Calculated properties

With DFT-HSE06, we obtain for Cd2NaCsSb2 (P-3m1, trigonal) (remark: doubtful: it includes the strain energy of another functional's geometry) a formation energy of -0.4 eV per atom. With TM, we obtain for Sn3Mg3Se2Te4 (C2/m, monoclinic) (remark: doubtful: it includes the strain energy of another functional's geometry) a formation energy of -0.6 eV per atom. With DFT-r2SCAN, we obtain for KCsGe2H6 (Pm, monoclinic) a volume of 20 Å³/atom. With DFT-HSE06, we obtain for Mg6W (Fm-3m, cubic) a formation energy of 0.4 eV per atom. With DFT-PBEsol, we obtain for Al4ZnP4S (R3m, rhombohedral) (remark: without LO-TO splitting) a highest optical phonon frequency at Γ of 472 1/cm. With PBEsol+DMFT, we obtain for Mn2NbS4 (C2/m) (on the lattice of Mn2VS4) a largest local d moment surviving at long times in the paramagnet of 2.164 μ_B and an instantaneous d-shell moment (maximum over sites) of 2.718 μ_B. Calculations on CO2 (R-3m, rhombohedral) with mTASK yield a calculated bandgap energy of 10.0 eV. With OFR2, we obtain for AgPd2Cr (P4/mmm, tetragonal) (under an applied pressure of 8 GPa) a net spin moment of 0.9 μ_B/atom. Calculations on Ge5Si4C (Imm2, orthorhombic) with BEEF-vdW yield a calculated bandgap energy of 0.0 eV. With r²SCAN+rVV10, we obtain for W2ZrSeS5 (Cm, monoclinic) (in the unit cell of ZrHf2SeS5) an avg. NN distance r_NN of 2.438 Å and a mean distance d_avg of the 6 nearest atoms from the W site of 2.505 Å. With MACE-MPA-0 (machine-learned potential), we obtain for NiPd3Co (Cm, monoclinic) a compression modulus of 172 GPa. Calculations on C4H10N2O4 (P212121) (-0.5% biaxial strain in the (001) plane) with MACE-MPA-0+D3(BJ) (machine-learned potential) yield a volume of 8 Å³/atom. As measured, unstrained C4H10N2O4 (P212121) has a volume of 8.11 Å³/atom (diffraction). Calculations on PdPt2La3Mg3 (P-62m, hexagonal) with SCAN (remark: doubtful: it includes the strain energy of another functional's geometry) yield a formation energy of -1.0 eV per atom. Calculations on Ta4Ir (I4/m) with DFT-PBEsol yield a lowest optical phonon frequency at Γ (imaginary shown as negative) of 106.5 1/cm. With r²SCAN0, we obtain for ordered In0.25Al0.75P (Amm2, orthorhombic) (+1% (100) biaxial strain) a calculated bandgap energy of 2.8 eV. Calculations on Sb2Te3 (P-3m1, trigonal) with GW (G0W0 from r²SCAN) yield a calculated bandgap energy of 0.6 eV. Experimentally, Sb2Te3 (R-3m) has a band gap of 0.3 eV (300 K). With DFT (LDA), we obtain for Ni3TaGe2 (P63/mmc, hexagonal) a N(E) within ~0.4 eV of E_F of 0.584 states/eV per atom. Calculations on Na3Sr3Sb2Bi (P-62m) with DFT-r2SCAN yield a formation energy of -1.0 eV per atom. With DFT-HSE06, we obtain for Ni2Co3 (P4/mmm, tetragonal) (+2.25% biaxial (110) strain at constant perpendicular cell length) a N(E) within ~0.2 eV of E_F of 0.440 states/eV per atom, a degree of spin polarisation around E_F of -51.30 % and a highest spin moment of any atom of 2.151 μ_B. With DFT-HSE06, we obtain for FeMn5 (Cm, monoclinic) a calculated bandgap energy of 0.0 eV. Calculations on SbN3 (R3, rhombohedral) with DFT-HSE06 yield a calculated bandgap energy of 1.2 eV. With Stillinger-Weber (force field), we obtain for ordered Hg0.4Cd0.6Te (R3m, rhombohedral) (-1% (11-20) biaxial strain) a volume of 33 Å³/atom. With HSEsol+SOC, we obtain for GaSb (Fm-3m, cubic) a calculated bandgap energy of 0.0 eV. Experiment gives GaSb (sphalerite, F-43m) a band gap of 0.72 eV (at Γ). Calculations on Ag3Ru4W (I4/mmm, tetragonal) with DFT-PBEsol yield a compression modulus of 224 GPa. With DFT-r2SCAN, we obtain for TlOsBr6 (R-3m, rhombohedral) (uniaxial strain ∥ [11-20]: +1.5%, transverse dimensions constant) (remark: doubtful) an electron effective mass of 2.15 mₑ. Calculations on Ni2N (P42/mnm, tetragonal) with PBEsol+DMFT yield a largest local d moment surviving at long times in the paramagnet of 0.144 μ_B, an instantaneous d-shell moment (maximum over sites) of 1.111 μ_B and a quasiparticle mass renormalisation of 1.445. Calculations on NiCoVSi3 (R3m, rhombohedral) (+0.75% uniaxial deformation along [1-100]) with DFT-HSE06 yield an E_onset (α = 10 μm⁻¹) of 1.533 eV, a spectral reflectance at 589 nm of 52.87 %, an optical constant n at 589 nm of 4.800, an optical extinction coefficient at a wavelength of 589 nm of 2.665, an optical constant n at 193 nm of 1.982 and an optical extinction coefficient at a wavelength of 193 nm of 2.648. With DFT-r2SCAN, we obtain for Rh5PtNi4 (P3m1) (-3.6% uniaxial strain along [0001]) (remark: doubtful) a strain energy of 16.98 meV atom⁻¹ and a uniaxial tensile stress (negative in compression) of -11.41 GPa. Calculations on cubic perovskite FeBaO3 (-1.2% uniaxial deformation along [001]) with TPSS yield a net spin moment of 0.7 μ_B/atom. When unstrained FeBaO3 (cubic perovskite, Pm-3m) is measured, the saturation moment per atom is 0.7 μB (powder, in a saturating field, magnetisation). With DFT-r2SCAN, we obtain for CoPtSn8 (C222) an a-axis length of 6.349 Å, a cell parameter along the b axis of 11.45 Å, a lattice parameter c of 6.310 Å, a density of 8.718 g/cm³ and an avg. NN distance r_NN of 2.695 Å. With DFT-PBEsol, we obtain for Hg6Mg2S5Se3 (P3m1, trigonal) (-1.2% (11-20) biaxial strain) a volume of 26 Å³/atom. With r²SCANh, we obtain for SrSiF6 (R-3, rhombohedral) a calculated bandgap energy of 9.1 eV.